Simulation summary

crystal & symmetry & theory & result & lab value \\
\hline
Pb$_2$CrO$_5$ & C2/m, #12 & r²SCAN & net magnetization 0.00 μ_B/atom & - \\
La$_3$B$_2$N$_5$ & P2$_1$/c, #14 & r²SCAN & density 6.16 g/cc; decomposition energy (negative if stable) -15 meV per atom; cohesive energy per atom 6.39 eV atom⁻¹ & La3B2N5 (monoclinic): density = 6.162 g/cm³ (X-ray density) \\
Sc$_5$SiS$_4$ & I4/m, #87 & r²SCAN & bulk modulus B$_0$ 98 GPa & - \\
V3Te4 & C2/m & r²SCAN & mean atomic volume 24.5 A^3/atom & volume = 22.29 Å³/atom (diffraction) \\
double perovskite Ca$_2$InOsO$_6$ & - & HSE06 & calculated smallest valence-to-conduction band separation at the same k-point 2.42 eV & - \\
CdAlSbTe & Pmn2$_1$, #31 & r²SCAN & shear elastic modulus 22 GPa; E 56 GPa & - \\
Y2TeSe2 & Immm & r2SCAN+rVV10 & mean atomic volume 31.6 A^3/atom & - \\
YMoN$_3$ & C2/c, #15 & Boltzmann equation in r2SCAN & coherence fraction κ$_C$/(κ$_P$ + κ$_C$) at 300 K from r2SCAN BTE calculations 6.30 %; lattice thermal conductivity anisotropy κ$_{max}$/κ$_{min}$ at 300 K (r2SCAN) 2.05; smallest principal value of the lattice thermal conductivity tensor at 300 K calculated with the r²SCAN functional 4.20 W/m·K; mode-averaged phonon linewidth normalized by frequency at 300 K with the r2SCAN meta-GGA 1.9 %; κ$_l$,avg (300 K, phonon BTE, r2SCAN) 6.00 W/m·K & - \\